compound, symmetry, functional, unit-cell parameter a [Å], b-axis lattice constant [Å], cell length c [Å], measured
LaPt, Cmcm, RPBE, 4.030, 11.283, 4.622, "a = 3.974, b = 11.037, c = 4.558 Å (on the paper's own axes)"